When PbSi4O9 (C2) is calculated with MACE-MPA-0 (machine-learned potential), the E_form is -2.66 eV/atom.
When the Y-Pd-Al-Ga compound YPd2AlGa2 (P-3m1) is calculated with GGA-PBEsol, the softest optical mode frequency at q = 0 (negative if unstable) is 79.71 cm^-1, the phonon contribution to the basal-plane electrical resistivity at 300 K is 24.72 uOhm cm, the phonon contribution to the c-axis resistivity at 300 K is 38.13 uOhm cm, the electron-phonon mass enhancement parameter λ is 0.666 and the 300 K electron mean free path is 4.389 nm.
We ran DFT-LDA on Y3AlN (Pm-3m) (+1.6% biaxial strain in the (111) plane) and found that its cell volume per atom is 21.1 Å³ per atom.
We ran r²SCAN on L21 ScCu2In and found that its cell volume per atom is 16.1 Å³ per atom. Measurements on ScCu2In (Fm-3m) find a volume of 16.09 Å³/atom (diffraction).